When BeZn3Se4 in R3m is calculated with DFT-HSE06, the atomic volume is 21.6 Å3/atom.

When B2 RuAl in Pm-3m is calculated with WC, the atomic volume is 13.3 Å3/atom. When it is measured, the volume is 13.39 Å³/atom (diffraction).

We ran DFT-PBEsol on CsRb2MgI5 in Immm (remark: without LO-TO splitting) and found that its highest phonon wavenumber at q = 0 (without LO–TO splitting) is 216 cm⁻¹.

We ran vdW-DF-cx on Cs2LiInF6 in P-3m1 (shear strain of +2.25% between the [11-20] and [0001] directions) and found that its wavenumber of the lowest-lying optical phonon at the Brillouin zone centre (negative if imaginary) is 42.63 cm⁻¹.

When Sc3NiAl3Si2 in P-62m is calculated with DFT-HSE06 (remark: doubtful: it includes the strain energy of another functional's geometry), the heat of formation is -0.80 eV atom⁻¹.

We ran OFR2 on LaMg6Al2 in P4/mmm (remark: doubtful) and found that its density of states within about 0.2 eV of the Fermi energy is 0.372 states/eV per atom.

When HfZrZn2 in P4/mmm is calculated with DFT-HSE06, the compression modulus is 115 GPa.

When CsYHgBr6 in P312 (P = 3 GPa) is calculated with HISS, the calculated lowest direct bandgap is 3.521 eV.

We ran AM05 on Nb3CrRu4 in Im-3m and found that its density of states within about 0.2 eV of the Fermi energy is 0.877 states/eV per atom, its DOS spin polarization near E_F is 32.71 % and its largest on-site spin moment is 2.827 μ_B.

When Ba2SeTe in R-3m (lattice fixed to that of Pb2SeTe) is calculated with DFT-PBEsol, the calculated lowest direct bandgap is 1.150 eV.

We ran PBEsol+DMFT on Ti2ZnAl3 in Cmmm and found that its long-time d-shell moment in the paramagnet (maximum over sites) is 0.168 μ_B, its largest instantaneous d-shell moment m_inst is 1.662 μ_B and its QP mass enhancement is 1.167.

We ran HISS on PdPtAgGa in I4/mmm ((001) plane strained biaxially by +2%) and found that its density of states within about 0.2 eV of the Fermi energy is 0.215 states/eV per atom, its strain energy is 5.797 meV per atom and its average in-plane stress (σ_xx + σ_yy)/2 (tensile > 0) is 3.179 GPa.

We ran SOGGA on Ti4ZnInO2 in P-6m2 and found that its atomic volume is 13.3 Å3/atom.

When Sr2Hf3O8 in C2/m is calculated with SevenNet-l3i5 (machine-learned potential), the G_VRH is 47.29 GPa, the modulus of elasticity (Hill average) is 124.1 GPa, the frequency of the highest optical mode at Γ in the computed cell is 630.8 cm⁻¹, the Hill-averaged Poisson ratio is 0.312, the longitudinal wave velocity of the polycrystalline aggregate is 4.990 km s⁻¹ and the isotropic aggregate V_S is 2.606 km s⁻¹.

We ran optB88-vdW on Hg2Zn4TeSSe4 in C2 (remark: doubtful: it includes the strain energy of another functional's geometry) and found that its heat of formation is -0.49 eV atom⁻¹.

When La2NiP2 in I4/mmm ((100) plane strained biaxially by +1.5%) is calculated with DFT-HSE06, the density of states within about 0.2 eV of the Fermi energy is 0.141 states/eV per atom, the strain energy is 4.503 meV per atom and the average in-plane stress (σ_xx + σ_yy)/2 (tensile > 0) is 1.908 GPa.